Simulation summary

* Bi<sub>2</sub>SnZn [I-42d, #122]: hybrid DFT (HSE06) calculated band gap 0.00 eV
* AgCsMgSe<sub>2</sub> [Cmme, #67]: DFT (r2SCAN) static k value 8.8
* Nb3Zn [Pm-3n]: DFT (r2SCAN) heat of formation -0.02 eV/atom
* Al<sub>2</sub>In<sub>3</sub>NSb<sub>4</sub> [R3m, #160]: SCAN+rVV10 average DOS within approximately ±0.2 eV of the Fermi level 0.142 states/eV per atom
* HfZrGe2O8 [Cm], at 5 GPa: DFT (LDA) calculated band gap 3.83 eV
* CaNSb [P2<sub>1</sub>/m, #11]: DFT-PBEsol atomic volume 20.1 Å³ per atom
* moncheite (PtTe<sub>2</sub>), +2.25% shear strain between [1-100] and [11-20]: hybrid DFT (HSE06) calculated band gap 0.00 eV; vs expt.: PtTe2 (1T monolayer, P-3m1): band gap 0.51 eV (monolayer, film, scanning tunneling spectroscopy)
* monoclinic AlNbO<sub>4</sub>, -2% biaxial strain in the (001) plane: PET-MAD-S 1.6+D3(BJ) (machine-learned potential) strain energy per atom 11.96 meV per atom, mean in-plane normal stress in the tension-positive convention -8.400 GPa
* As<sub>3</sub>Co<sub>2</sub>Ni<sub>3</sub>Pd [Amm2, #38]: DFT (r2SCAN) mass density 9.247 g/cm³, average distance from each atom to its closest neighbor 2.311 Å, cell length a 3.450 Å, unit-cell parameter b 10.75 Å, c-axis lattice parameter 6.053 Å, mean nearest-neighbour (NN) distance of cobalt for a coordination number of 11 2.631 Å
* Al<sub>2</sub>InN<sub>4</sub>Y [I-4, #82]: DFT-PBEsol heat of formation -1.08 eV/atom
* stannite Cu<sub>2</sub>S<sub>4</sub>SnZn: DFT-PBEsol (remark: without LO-TO splitting) highest Γ-point phonon frequency 343 1/cm; vs expt.: Cu2S4SnZn (I-4): highest zone-centre phonon 352 cm⁻¹ (single crystal, polarised Raman scattering)
* Au<sub>2</sub>GaMn [Fm-3m, #225]: DFT (LDA) net spin moment 0.91 μB per atom
* CoFeTa<sub>4</sub> [I422, #97], +1.5% shear strain between [110] and [001]: EAM (force field) (remark: without LO-TO splitting) highest Γ-point phonon frequency 304 1/cm
* ordered Cs<sub>1.5</sub>Rb<sub>0.5</sub>AuP [Pm, #6], +3% biaxial strain in the (001) plane: DFT (r2SCAN) (remark: doubtful) average high-frequency dielectric constant 6.129, directionally averaged long-wavelength refractive index 2.476
* Mo<sub>4</sub>NbW [P-3m1, #164]: SCAN+rVV10 (remark: doubtful) average DOS within approximately ±0.2 eV of the Fermi level 0.493 states/eV per atom
* BiBr<sub>6</sub>Li<sub>2</sub>Na [R-3, #148], +2.25% biaxial strain in the (0001) plane: PBEsol+D3 atomic volume 27.5 Å³ per atom
* ordered Sn<sub>0.5</sub>Ge<sub>1.5</sub>O<sub>3</sub> [R3, #146], at 1.5 GPa: rVV10 atomic volume 14.1 Å³ per atom
* Cu<sub>2</sub>LiPSe<sub>4</sub> [I-42m, #121]: vdW-DF-cx atomic volume 21.6 Å³ per atom
* AlAuSe<sub>2</sub> [I-42d, #122]: DFT (r2SCAN) (remark: doubtful) average high-frequency dielectric constant 8.404, directionally averaged long-wavelength refractive index 2.899
* Ni<sub>5</sub>Pt [P-6m2, #187]: MS-B86bl (remark: doubtful: the cell isn't fully relaxed) net spin moment 0.65 μB per atom
* YPd [Cmcm]: hybrid DFT (HSE06) average DOS within approximately ±0.2 eV of the Fermi level 0.532 states/eV per atom, average v<sub>F</sub> 5.632 10⁵ m/s
* LaSi<sub>6</sub>Y<sub>2</sub> [P6/mmm, #191]: AM05+SOC (remark: doubtful: it includes the strain energy of another functional's geometry) heat of formation -0.65 eV/atom
* COV<sub>2</sub> [I4<sub>1</sub>/amd, #141]: PBEsol+DMFT calculated band gap 0.00 eV
* BGaTi [P-6m2, #187], -0.5% biaxial strain in the (0001) plane: DFT (r2SCAN) (remark: without LO-TO splitting) highest Γ-point phonon frequency 654 1/cm
* monoclinic La$_2$H$_2$Te$_2$SeS [Pm]: WC atomic volume 25.7 Å³ per atom
* Hf4AgSnN2 [P-6m2]: DFT (r2SCAN) average DOS within approximately ±0.2 eV of the Fermi level 0.360 states/eV per atom
* ordered Hf<sub>0.5</sub>Zr<sub>0.5</sub>SeTe [P-3m1, #164], +1% biaxial strain in the (0001) plane: rVV10 atomic volume 28.9 Å³ per atom
* AgNiSn [I4/mmm, #139]: HSE12s calculated band gap 0.00 eV
* CN<sub>3</sub>VW<sub>3</sub> [Amm2, #38], on the lattice of NbW3CN3: DFT (r2SCAN) average DOS within approximately ±0.2 eV of the Fermi level 0.441 states/eV per atom
* Fr<sub>2</sub>I<sub>6</sub>KLa [Fm-3m, #225]: DFT (r2SCAN) average high-frequency dielectric constant 3.030, directionally averaged long-wavelength refractive index 1.741, double refraction (n<sub>e</sub> − n<sub>o</sub>) 0.000
* Hg<sub>2</sub>La<sub>3</sub> [I4/mmm, #139]: HSEsol average DOS within approximately ±0.2 eV of the Fermi level 1.010 states/eV per atom
* BaBiIO<sub>2</sub> [I4mm, #107]: GLLB-SC calculated lowest direct bandgap 4.084 eV